NiCaC (P42/mmc) (at the lattice parameters of CaNiN) was studied in SOGGA, where its lowest zone-center optical phonon frequency (negative if imaginary) equals 112.0 cm⁻¹.
Within HSE, Zn4CoMn (P4/mmm) (-3% [100] uniaxial strain) is found to have a lowest zone-center optical phonon frequency (negative if imaginary) of 74.04 cm⁻¹.
AlZnAsSe (R3m) was studied in BEEF-vdW, where its lowest zone-center optical phonon frequency (negative if imaginary) equals 61.77 cm⁻¹.
AlCu (P4/mmm) was studied in HSE03 (remark: doubtful: this method may have relaxed the cell to another structure than the given one), where its lowest zone-center optical phonon frequency (negative if imaginary) equals 223.2 cm⁻¹.
Within r²SCAN, SnCd3S4 (I-42m) (at the lattice parameters of Cd3SnSe4) is found to have a lowest zone-center optical phonon frequency (negative if imaginary) of 59.29 cm⁻¹, a mean electronic dielectric constant ε_∞ of 6.117 and a mean long-wavelength refractive index of 2.473.
1T-tin(IV) selenide (-1% [0001] uniaxial strain) was studied in r²SCAN+D3(BJ), where its lowest zone-center optical phonon frequency (negative if imaginary) equals 124.6 cm⁻¹, its mean phonon thermal conductivity κ_ph at a temperature of 300 K equals 6.745 W/(m·K), its lattice contribution to the thermal conductivity normal to the c axis at 300 K equals 9.234 W/(m·K), its κ_L along the c axis at 300 K equals 1.765 W/(m·K) and its orientation-averaged phonon thermal conductivity at 300 K for isotopically pure material equals 6.869 W/(m·K). Experimentally, unstrained SnSe2 (P-3m1) has a thermal conductivity of 0.9 W/(m K) (single crystal, along c, 300 K, laser flash) and a thermal conductivity of 6.9 W/(m K) (single crystal, in the basal plane, 300 K, laser flash).
Sc2YLi3S3Te3 (P31m) (ε_biax = +0.8% in the (10-10) plane) was studied in HSE, where its lowest zone-center optical phonon frequency (negative if imaginary) equals 67.61 cm⁻¹.
Within GGA-PBEsol, V2HfSrO8 (P-3m1) is found to have a lowest zone-center optical phonon frequency (negative if imaginary) of -56.46 cm⁻¹, a mean electronic dielectric constant ε_∞ of 3.992, a mean long-wavelength refractive index of 1.998 and a n_e − n_o of -0.102.
Within GGA-PBEsol, La3O4Br (P4/mmm) is found to have a lowest zone-center optical phonon frequency (negative if imaginary) of 28.58 cm⁻¹, a mean electronic dielectric constant ε_∞ of 4.528, a mean long-wavelength refractive index of 2.128 and a n_e − n_o of -0.167.
Within r²SCAN, cubic antiperovskite Ca3GeO (Pm-3m) is found to have a lowest zone-center optical phonon frequency (negative if imaginary) of 111.1 cm⁻¹.
Within GGA-PBEsol, AgCu3O2 (P2) (on the lattice of InCu3O2) is found to have a lowest zone-center optical phonon frequency (negative if imaginary) of 28.74 cm⁻¹.
B7P4Sb3 (R3m) was studied in PET-OMAD-S (machine-learned potential), where its lowest zone-center optical phonon frequency (negative if imaginary) equals 58.04 cm⁻¹.
cubic barium disilicide (ε_biax = -1% in the (111) plane) was studied in DFT-LDA, where its lowest zone-center optical phonon frequency (negative if imaginary) equals 56.75 cm⁻¹.
Mo2BSn (P63/mmc) was studied in GGA-PBEsol, where its lowest zone-center optical phonon frequency (negative if imaginary) equals 78.26 cm⁻¹, its phonon contribution to the basal-plane electrical resistivity at 300 K equals 29.30 μΩ cm, its ρ_ph(300 K) along c equals 38.91 μΩ cm, its λ_e-ph equals 0.624 and its mean free path of electrons at 300 K equals 3.726 nm.
CsCl-type ruthenium aluminide ((110) biaxial strain, ε_∥ = +1.5%, ε_⊥ = 0) was studied in HSE, where its lowest zone-center optical phonon frequency (negative if imaginary) equals 287.2 cm⁻¹.
WTe3Se8 (R-3m) was studied in rVV10, where its lowest zone-center optical phonon frequency (negative if imaginary) equals 44.55 cm⁻¹.